DFT results

compound & space group & experiment & method & volume per atom [Å3/atom] \\
\hline
K$_{2}$Cd$_{2}$O$_{3}$ (potassium cadmium oxide) & P2$_{1}$/c, #14 & volume = 18.24 Å³/atom (diffraction) & HSE & 18.4 \\